Calculated properties

When unstrained W (Pm-3n) is measured, the volume is 16.42 Å³/atom (diffraction).
Task: estimate the LDA result for beta-W ((110) biaxial strain, ε = +1.2%).
Answer: cell volume per atom 15.8 A^3/atom

Task: estimate the r²SCAN result for Ca2GaNbO6 (I4/m).
Answer: cell volume per atom 11.5 A^3/atom